formula & space group & case & theory & remark & calculated Eg (direct) [eV] & measured \\
\hline
rock-salt RbI & Fm-3m & based on the r²SCAN-rVV10 crystal structure & DD-r2SCANH with spin-orbit coupling & - & 6.24 & band gap = 6.1 eV (rocksalt) \\
Cs4Ge(P2Se6)2 & Pca21 & - & revPBE & it relaxed far from the starting structure & 1.59 & - \\
K₂AgIn₃Se₆ & C2/c & based on the r²SCAN-rVV10 crystal structure & G0W0@HSE06 & - & 2.74 & - \\
Rb2CuVS4 & Fddd & on the r2SCAN+rVV10 structure & an optimally tuned hybrid with spin-orbit coupling & - & 3.15 & - \\
AsSeI & P2₁/c & based on the r²SCAN-rVV10 crystal structure & G0W0@HSE06 & - & 2.47 & - \\
monoclinic B₂S₃ & - & - & HSEsol & - & 3.24 & - \\
RbPb2Cl5 & P21/c & - & r2SCANh & - & 4.83 & band gap = 4.83 eV (monoclinic) \\
Cd₁₂Ge₁₇B₈O₅₈ & P-4 & at the r2SCAN geometry & HSE06 with spin-orbit coupling & - & 4.00 & - \\
Bi₂Hg₃S₂Cl₈ & C2/m & - & HSE06+D3 & - & 4.17 & optical gap = 3.26 eV (at an unstated temperature, by optical measurement) \\
Li₂PbGeS₄ & I-42m & - & B3LYP & - & 3.37 & - \\
Cs₂ZnGe₃Te₈ & P2₁2₁2₁ & - & r2SCAN+rVV10 & - & 0.74 & band gap = 1.07 eV (orthorhombic) \\
cubic perovskite CsCaCl₃ & Pm-3m & based on the r²SCAN-rVV10 crystal structure & HSE06 hybrid DFT & - & 7.07 & - \\
celestine (SrSO₄) & Pnma & - & HSE06 hybrid DFT & - & 8.11 & - \\
red lead (Pb₃O₄) & - & - & revPBE+D3 & - & 1.25 & - \\
beta-Na₂S₂ & P6₃/mmc & - & HSE06+D3 & - & 2.47 & - \\
Zn₂Mo₃O₈ & P6₃mc & based on the r²SCAN + U crystal structure & r2SCANh & - & 2.68 & smallest direct gap = 1.9 eV (single crystal, photoelectrochemical photocurrent spectrum) \\
CoP₂ & P2₁/c & - & DFT (PBEsol) & - & 0.51 & band gap = 0.34 eV (powder, temperature dependence of resistivity) \\
triclinic RuP₄ & - & at the r2SCAN geometry & PBEsol-1/2 & - & 1.59 & band gap = 0.64 eV (h, triclinic, powder, 400 to 550 K, thermal gap, twice the resistivity activation energy, resistivity vs temperature) \\
trirutile ZnTa₂O₆ & - & - & PBE0 & - & 5.28 & ZnTa2O6 (Pbcn): band gap = 4.36 eV \\
Na₂SO₃ & P-3 & - & r2SCAN+D4 & - & 5.69 & - \\
argyrodite Ag₈GeS₆ & - & at the r2SCAN geometry & PBE0 & - & 2.20 & band gap = 1.39 eV (single crystal, photocurrent quantum yield spectra) \\
KTiO(AsO4) & Pna21 & - & r2SCAN+D3 & - & 3.61 & optical gap = 3.15 eV (along c, polarized transmission) \\
RbPSe6 & Pca21 & on the r2SCAN+rVV10 structure & r2SCAN0 & - & 3.51 & - \\
Mn7SiO12 & I41/acd & - & r2SCAN+U & - & 0.57 & - \\
monoclinic Ga₂Se₃ & - & - & vdW-DF3-opt2 & - & 0.92 & band gap = 2.28 eV (optical absorption edge) \\
galena (PbS) & Fm-3m & - & DFT (PBEsol) & - & 0.19 & smallest direct gap = 0.41 eV (rocksalt, 300 K) \\
K₂SiO₃ & P2₁/c & - & B3LYP & it relaxed far from the starting structure & 5.56 & - \\
PbO & P4/nmm & - & PBE0 & - & 3.50 & smallest direct gap = 2.84 eV (300 K, optical absorption) \\
Cs2NaBiCl6 & Fm-3m & - & HSE06 hybrid DFT & - & 4.84 & - \\
AuTeI & P21/c & on the r2SCAN+rVV10 structure & G0W0@r2SCAN & - & 1.58 & optical gap = 0.9 eV (approximate value, spectral reflectance) \\
Cs2AgInCl6 double perovskite & Fm-3m & on the r2SCAN+rVV10 structure & r2SCANh & - & 2.32 & - \\
SrMgSnSe₄ & Fdd2 & based on the r²SCAN-rVV10 crystal structure & r2SCAN with spin-orbit coupling & - & 2.34 & - \\